According to DFT-PBE, hcp Fe (remark: doubtful) has a cell volume per atom of 10 A^3/atom. As measured, Fe (Im-3m) has a volume of 11.78 Å³/atom (diffraction).
At the TPSS level, TiWC in P3m1 (-2% (10-10) biaxial strain) shows a density of states N(E) averaged over approximately E_F ± 0.2 eV of 0.344 states/eV per atom and a mean Fermi speed of 2.367 10⁵ m/s.
At the Tersoff (force field) level, Ge5Si7 in P3m1 (-1% uniaxial strain along [1-100]) shows an energy difference ΔE with respect to the unstrained lattice of 0.948 meV/atom and a σ_uniaxial (tensile > 0) of -1.441 GPa.
According to DFT (LDA), NaNO2 in Imm2 (remark: without LO-TO splitting) has an ω_max(Γ) of 1365 cm⁻¹. As measured, it has a highest zone-centre phonon of 1327 cm⁻¹ (powder, Raman).